[r2SCAN] CdZn3Se4 (P-43m): calculated minimum direct energy gap = 1.574 eV [observed: CdZn3Se4 (alloy, F-43m): band gap = 2.46 eV (film, 15 K, photoluminescence)]